Calculated properties

* In3Ag5S4 (Cm, no. 8), at 1 GPa: r2SCAN volume 24.9 Å³/atom
* CuV2S4 (Fd-3m, no. 227): HSEsol net magnetic moment 0.43 μB/atom
* ZnSiO3 (Imm2, no. 44), +2.4% biaxial (100) strain at constant perpendicular cell length: PBEsol hole mass (harmonic mean over directions) 0.923 m_e, energy relative to the unstrained cell 14.49 meV/atom, mean in-plane stress, positive in tension 10.83 GPa
* Cu2Al3 (P-3m1): PET-OMat-S (machine-learned potential) volume 14.9 Å³/atom
* Ni5Ga4Ge (Cmcm, no. 63): PBE formation energy -0.37 eV/atom
* SnGeTe4 (Cmmm): r2SCAN density of states within about 0.2 eV of the Fermi level 0.795 states/eV per atom
* simple cubic Bi: r2SCAN+D4 volume 34.1 Å³/atom; vs measured: Bi (R-3m): volume = 35.38 Å³/atom (diffraction)
* CSi9 (I-4, no. 82), sheared by +4.5% between the [100] and [001] axes: PET-MAD-S 1.6 (machine-learned potential) energy relative to the unstrained cell 9.709 meV/atom, shear stress 3.886 GPa
* PbTiO3 (P4mm, no. 99): vdW-DF-C09 (remark: without LO-TO splitting) highest zone-center phonon frequency 571 cm-1; vs measured: highest zone-centre phonon = 626.8 cm⁻¹ (tetragonal perovskite, ceramic, 300 K, unpolarised Raman)
* CoIrNi2Si8 (R-3m), -2% uniaxial strain along [0001]: PBEsol volume 13.3 Å³/atom
* CdIn2SiO6 (P-6m2, no. 187): LDA formation energy -1.80 eV/atom
* HfN (P63mc, no. 186): PET-OMAD-S (machine-learned potential) formation energy -1.53 eV/atom; vs measured: HfN (B1, Fm-3m): formation enthalpy = -88.2 kcal/mol (298 K)